Computed values

Calculations on trigonal GeSi₂ (space group P3m1) with rev-vdW-DF2 yield a calculated smallest valence-to-conduction band gap at the same k-point of 0.578 eV.

With GFN1-xTB (tight binding), we obtain for rhombohedral CoNi₄Si₁₀ (cobalt nickel silicide) (space group R-3m) (uniaxially strained by +2% along [0001]) a strain energy E_s of 0.983 meV/atom and a uniaxial stress σ (positive in tension) of 0.689 GPa.

Calculations on rhombohedral MgGeTi₂O₆ (space group R3) (-3% isotropic strain within the (11-20) plane) with SevenNet-0+D3(BJ) (machine-learned potential) yield a strain energy E_s of 4.937 meV/atom and a mean in-plane stress (negative in compression) of -4.882 GPa.

Calculations on rock-salt LiCl (space group Fm-3m) with MACE-MPA-0 (machine-learned potential) (remark: without LO-TO splitting) yield a highest-frequency Γ mode without LO–TO splitting of 193 cm^-1. When LiCl (Fm-3m) is measured, the highest zone-centre phonon is 201 cm⁻¹ (film, far-infrared transmission).

With optB86b-vdW, we obtain for InBNSb (space group Cm) (remark: doubtful) an average DOS within approximately ±0.2 eV of the Fermi level of 0.179 states/eV per atom.

With PET-OMat-S (machine-learned potential), we obtain for hexagonal TiWGe (titanium tungsten germanide) (space group P-62m) (remark: without LO-TO splitting) a highest-frequency Γ mode without LO–TO splitting of 302 cm^-1.

With HSE, we obtain for a sheet of BN (+3% biaxial strain in its plane) a calculated bandgap of 5.70 eV.

Calculations on rhombohedral ScGaN₂ (scandium gallium nitride) (space group R-3m) (-1% isotropic strain within the (0001) plane) with GGA-PBE yield a lowest zone-center optical phonon frequency (negative if imaginary) of 129.7 cm^-1 and an average high-frequency dielectric constant of 8.978.

Calculations on a two-dimensional crystal of Hf₂TiSe₆ (hafnium titanium selenide) (+2% uniaxial strain along the shortest lattice vector, other dimensions fixed) with GGA-PBEsol yield an electron affinity (EA) of 5.33 eV.

With rev-vdW-DF2, we obtain for rhombohedral N₂OBr (space group R-3m) a mass density of 3.604 g/cm^3, an average nearest-neighbor distance of 1.969 Å, a cell parameter a of 2.982 Å, a c of 44.49 Å and a mean bond length between the Br site and its 6 nearest neighbours of 2.982 Å.

With MACE-MPA-0 (machine-learned potential), we obtain for rhombohedral Cd₂AsCl (space group R-3m) (remark: without LO-TO splitting) a highest-frequency Γ mode without LO–TO splitting of 144 cm^-1.

With GFN1-xTB (tight binding), we obtain for orthorhombic Si₂CN₄ (space group Aea2) (+1.2% isotropic strain within the (001) plane) an atomic volume of 14.5 Å³/atom.

With GGA-PBE, we obtain for tetragonal intermetallic NbNiAl₂ (space group I-4m2) an atomic volume of 14.8 Å³/atom.

Calculations on tetragonal In₅PAs₄ (space group I-4m2) with vdW-DF yield a heat of formation of -0.25 eV/atom.

Calculations on tetragonal Re₃MoO₁₂ (rhenium molybdenum oxide) (space group P4/mmm) with PET-OMAD-S (machine-learned potential) yield a bulk modulus B_0 of 239 GPa.

With GGA-PBEsol, we obtain for monoclinic WVCN (space group P2/m) an atomic volume of 9.3 Å³/atom.

Calculations on rhombohedral ScInGaAlS₆ (space group R3) (-1.5% isotropic strain within the (11-20) plane) with GGA-PBE yield a c of 16.86 Å, a mass density of 3.771 g/cm^3, an average nearest-neighbor distance of 2.450 Å, a minimum first-shell coordination distance d_min of Ga of 2.425 Å, a largest Ga–ligand distance in the first coordination shell of 2.585 Å and an out-of-plane strain ε_⊥ for the (11-20) orientation of 1.447 %.

With LDA, we obtain for tetragonal intermetallic CeAg₂Ga₂ (space group I4/mmm) a magnetic moment of 0.13 μ_B/atom.

Calculations on tetragonal hafnium titanate (space group I4₁/amd) with GGA-PBEsol yield a heat of formation of -3.31 eV/atom. When HfTiO4 (orthorhombic alpha-PbO2 type, disordered, Pbcn) is measured, the formation enthalpy is -2034 kJ/mol, or -3.513 eV/atom (powder, 298 K, oxide-melt solution calorimetry with tabulated oxide enthalpies).

Calculations on tetragonal K₂TaNbO₆ (potassium tantalum niobium oxide) (space group P4/mmm) (uniaxially strained by +2.4% along [001]) with r²SCAN yield a strain energy E_s of 8.782 meV/atom and a uniaxial stress σ (positive in tension) of 8.872 GPa.

With GGA-PBEsol, we obtain for rhombohedral AlBN₂ (space group R3m) (-1% isotropic strain within the (0001) plane) a strain energy E_s of 3.162 meV/atom and a mean in-plane stress (negative in compression) of -6.053 GPa.

Calculations on rhombohedral intermetallic Fe₆PdSn₄ (space group R-3m) with GGA-PBEsol yield a calculated bandgap of 0.00 eV.

With PW91, we obtain for InBPAs (space group Pm) (remark: doubtful) an average DOS within approximately ±0.2 eV of the Fermi level of 0.037 states/eV per atom.

Calculations on CdCl2-type nickel dichloride (space group R-3m) with rev-vdW-DF2 yield an elastic constant C44 of 6.57 GPa, a largest atomic spin magnetic moment of 1.422 μB and a Poisson's ratio (Voigt–Reuss–Hill average) of 0.277. When it is measured, the ordered moment is 2.11 μB (for Ni).

Calculations on corundum-type In2O3 (space group R-3c) (-1.6% biaxial strain in the (0001) plane) with GGA-PBEsol yield an out-of-plane strain ε_⊥ for the (0001) orientation of 1.776 %.

Calculations on cubic intermetallic RuMo₂Al (space group Fm-3m) with GGA-PBEsol yield a lowest zone-center optical phonon frequency (negative if imaginary) of -75.67 cm^-1.

Calculations on α-GeSe (space group Pnma) (-1.5% uniaxial strain along [001]) with GW (G₀W₀@PBEsol) yield a calculated smallest valence-to-conduction band gap at the same k-point of 1.057 eV. In the lab, unstrained GeSe (Pnma) shows a smallest direct gap of 1.15 eV (single crystal, room-temperature absorption).

With PBE+D3, we obtain for rhombohedral Ga₅PSb₄ (space group R3m) (remark: doubtful: it includes the strain energy of another functional's geometry) a heat of formation of -0.17 eV/atom.

Calculations on CsCl-type LaHg (space group Pm-3m) (+1.5% biaxial strain in the (001) plane) with GGA-PBEsol yield an atomic volume of 28.5 Å³/atom. When unstrained LaHg (Pm-3m) is measured, the volume is 28.85 Å³/atom (diffraction).

Calculations on tetragonal Y₂Ga₂AlN₅ (yttrium gallium aluminum nitride) (space group I4mm) with GGA-PBE yield an atomic volume of 12.0 Å³/atom.

Calculations on tetragonal K₂CaZnF₆ (potassium calcium zinc fluoride) (space group P4/mmm) with GGA-PBEsol yield a conduction-band effective mass of 0.57 mₑ.

Calculations on orthorhombic GaAlAsSb (space group Pmm2) with r2SCAN+rVV10 yield an atomic volume of 25.7 Å³/atom.